## Ni5PtZn2 (Cmmm, #65)
r2SCAN meta-GGA results
logarithmic volume derivative of the magnetic moment: 1.05
bulk modulus −V(∂P/∂V): 196 GPa

## C5H9ErN2O8 (C2221)
r2SCAN+rVV10 results
closest N–H contact distance: 1.02 angstrom
closest H–C contact distance: 1.09 angstrom
closest C–O contact distance: 1.25 angstrom
closest Er–O contact distance: 2.25 angstrom

## Ac2NpO5 (C2/c, #15), 237Np Mössbauer effect
r2SCAN meta-GGA results
Np IS vs. NpAl2: -7 mm/s

## MgAg5Ga (P4/mmm, #123)
r2SCAN meta-GGA results
average net Bader charge per Mg atom: 1.56 e
average net Bader charge per Ag atom: -0.37 e
average net Bader charge per Ga atom: 0.30 e

## Y6Pd13Ga4 (Im-3m)
r2SCAN meta-GGA results
imaginary part of the interband dielectric function at 3 eV: 13
imaginary part of the interband dielectric function at 5 eV: 6.0

## Cu2SO4 (C2/c, #15)
r2SCAN meta-GGA results
ΔE_f: -0.94 eV atom⁻¹
measured: Cu2SO4 (Fddd): formation enthalpy = -179.6 kcal/mol (298 K)

## KLi2CeCl6 (R3, #146)
r2SCAN+U results
volume per atom: 25.2 Å³/atom

## MnRh4Ga3 (R-3m, #166)
r2SCAN meta-GGA results
small-sphere absorption in water over the 400–700 nm range: 14 μm²/μm³
small-sphere absorption in water over the 700–1350 nm range: 5.9 μm²/μm³

## Hf2V3Mo (R-3m, #166)
r2SCAN meta-GGA results
logarithmic volume derivative of the magnetic moment: 20.5
bulk modulus −V(∂P/∂V): 154 GPa

## HfTi2As (Cmcm, #63)
r2SCAN meta-GGA results
arsenic 4p occupation number per atom: 3.8
normalized first moment of the occupied As 4p projected density of states about E_F: -4.29 eV

## LaYIr2Al (Imm2)
r2SCAN meta-GGA results
imaginary part of the interband dielectric function at 0.5 eV: 57
imaginary part of the interband dielectric function at 0.75 eV: 44
imaginary part of the interband dielectric function at 1 eV: 35
imaginary part of the interband dielectric function at 1.25 eV: 27
imaginary part of the interband dielectric function at 1.5 eV: 22
imaginary part of the interband dielectric function at 2 eV: 14

## HgC4N2H4Br2 (C2/m, #12)
r2SCAN+rVV10 results
volume per atom: 14.1 Å³/atom
measured: volume = 14.24 Å³/atom (100 K, diffraction)

## ScInSn (P21/c, #14)
r2SCAN meta-GGA results
average net Bader charge per Sc atom: 1.39 e
average net Bader charge per In atom: -0.31 e
average net Bader charge per Sn atom: -1.08 e

## CsRb3Ag2As2 (Pm, #6)
r2SCAN+rVV10 results
average net Bader charge per Cs atom: 0.67 e
average net Bader charge per Rb atom: 0.73 e
average net Bader charge per Ag atom: -0.24 e
average net Bader charge per As atom: -1.19 e

## BaCu3In3 (Pmmn, #59)
r2SCAN meta-GGA results
spectral width of the indefinite-permittivity range: 0.00 eV
average interband contribution to Im(ε) in the 800–2500 nm range: 53

## TlSbP2Se6 (P21, #4)
r2SCAN+rVV10 results
energy offset between the first and second valence bands: 0.09 eV